Calculated properties

stannite Cu2ZnSiS4, biaxial ε∥ = -0.8%, (110) plane
functional: r²SCAN
median energy of the optical transitions: 6.078 eV
energy relative to the unstrained cell: 1.260 meV/atom
mean in-plane stress, positive in tension: -1.285 GPa

Ni2AuIn2 (P3m1)
functional: LDA
formation energy: -0.2 eV per atom

Sc6YInAl4N12 (Cm)
functional: r2SCAN+rVV10
calculated band gap: 2.7 eV

NbSe2 (P63mc), +0.5% axial strain in the [11-20] direction
functional: r2SCAN+D3(BJ)
mean transverse strain: -0.113 %

Cu4Rh2NiAl7 (C2/m)
functional: PET-OMat-S (machine-learned potential)
lowest optical phonon at the zone centre (negative if imaginary): 78.15 cm⁻¹

HfHgGa2 (P4/mmm)
functional: r²SCAN
calculated band gap: 0.0 eV

rock-salt CdTe, biaxial ε∥ = -0.75%, (110) plane
functional: GGA-PBEsol
volume: 27 Å³ per atom
experimental value: unstrained CdTe (F-43m): volume = 34.01 Å³/atom (diffraction)

Y3TiCo8 (R3m)
functional: GGA-PBEsol
magnetic moment: 0.5 μB per atom

Ta3V2CN4 (P3m1)
functional: GGA-PBEsol
volume: 10 Å³ per atom

Rh7Sn3 (C2/m), -1.5% axial strain in the [010] direction
functional: r²SCAN
volume: 15 Å³ per atom

HfPt2S3Se3 (P3m1)
functional: SCAN+rVV10
electron effective mass: 0.40 electron masses

Hf4Co (Ibam)
functional: vdW-DF-cx
density of states within about 0.2 eV of the Fermi level: 1.135 states/eV per atom